Simulation summary

## TiAuAl [F-43m]
DFT-HSE06 results
a-axis length: 6.054 angstrom
theoretical density: 8.137 g cm⁻³
mean nearest-neighbour (NN) spacing: 2.621 angstrom
average distance from Al to its 4 nearest neighbors: 2.621 angstrom

## tetragonal Pd7ZnAs2Te2 [I4/mmm], Al_As defect, 1/4 substitution
DFT-r2SCAN results
a-axis length: 3.933 angstrom
lattice parameter c: 29.17 angstrom
average of the 5 shortest interatomic distances from the doping site: 2.473 angstrom
relative change in mean atomic volume: -0.269 %

## rhombohedral perovskite BiAlO3
DFT-PBEsol results
a-axis length: 5.362 angstrom
lattice parameter c: 13.25 angstrom
theoretical density: 8.575 g cm⁻³
mean nearest-neighbour (NN) spacing: 1.974 angstrom
average distance from Al to its 6 nearest neighbors: 1.923 angstrom
observed: a = 5.375, c = 13.391 Å (powder), density = 8.201 g/cm³ (perovskite, from unit-cell volume)

## tetragonal intermetallic PdTl2 [I4/mcm]
DFT-r2SCAN results
a-axis length: 6.800 angstrom
lattice parameter c: 5.849 angstrom
observed: a = 6.712, c = 5.748 Å (diffraction)